Computed values

Calculations on SmN in Fm-3m with optB86b-vdW+U yield a DOS near E<sub>F</sub> (about ±0.4 eV) of 1.848 states/eV per atom, a spin polarisation near the Fermi level of 98.24 % and a largest single-site spin moment (m<sub>max</sub>) of 5.009 μB. Experimentally, SmN (Fm-3m) has an ordered moment of 0.035 μB (for Sm).
With BEEF-vdW, we obtain for a neutral Si vacancy (V<sub>Si</sub>) in YRhPtSi<sub>2</sub> in I-4m2 (25-atom simulation cell) a DOS near E<sub>F</sub> (about ±0.4 eV) of 0.513 states/eV per atom.
Calculations on a neutral Al vacancy (V<sub>Al</sub>) (5-fold site) in Sr<sub>2</sub>Pt<sub>4</sub>GaAl<sub>3</sub> in P-4m2 (30-atom simulation cell) with PBEsol yield a DOS near E<sub>F</sub> (about ±0.4 eV) of 0.463 states/eV per atom.
Calculations on an In atom occupying a Pt lattice site (In<sub>Pt</sub>) in Pt<sub>2</sub>CuAl in P4/mmm (1 of 16 replaced) with HSE06 yield a DOS near E<sub>F</sub> (about ±0.4 eV) of 0.186 states/eV per atom.
With AM05, we obtain for NbVB in I4/mmm a DOS near E<sub>F</sub> (about ±0.4 eV) of 0.468 states/eV per atom.
With BLYP, we obtain for a neutral In vacancy (V<sub>In</sub>) (next to 3 Ag, 5 Au and 4 In) in Au<sub>5</sub>Ag<sub>4</sub>In<sub>3</sub> in Cm (36-atom simulation cell) a DOS near E<sub>F</sub> (about ±0.4 eV) of 0.275 states/eV per atom.
Calculations on PtAu<sub>20</sub>Cu<sub>14</sub> in R3 with r2SCAN yield a DOS near E<sub>F</sub> (about ±0.4 eV) of 0.294 states/eV per atom.
With rev-vdW-DF2, we obtain for Ag<sub>11</sub>AuSn<sub>4</sub> in Pm (distant pair) (remark: doubtful) a DOS near E<sub>F</sub> (about ±0.4 eV) of 0.291 states/eV per atom.
Calculations on a Ta atom occupying a Ti lattice site (Ta<sub>Ti</sub>) in Ti<sub>2</sub>NbSn in P4/mmm (1 of 16 replaced) with LDA yield a DOS near E<sub>F</sub> (about ±0.4 eV) of 0.860 states/eV per atom.
With HSE06, we obtain for Zr substituting for Ta in Ta2Co in I4/mcm (1 in 16) a DOS near E<sub>F</sub> (about ±0.4 eV) of 0.637 states/eV per atom.
Calculations on a neutral Ni vacancy (V<sub>Ni</sub>) (next to 10 Ni and 2 Zn) in Ni<sub>7</sub>Zn in Fm-3m (32-atom simulation cell) with r2SCAN yield a DOS near E<sub>F</sub> (about ±0.4 eV) of 0.990 states/eV per atom, a spin polarisation near the Fermi level of -65.55 %, a total spin moment per cell of 16.75 μB and a largest single-site spin moment (m<sub>max</sub>) of 0.825 μB.
With HISS, we obtain for a neutral Si antisite on the P site (Si<sub>P</sub>) in Ca<sub>2</sub>Cu<sub>4</sub>Si<sub>3</sub>P in P4mm (40-atom simulation cell) a DOS near E<sub>F</sub> (about ±0.4 eV) of 0.203 states/eV per atom.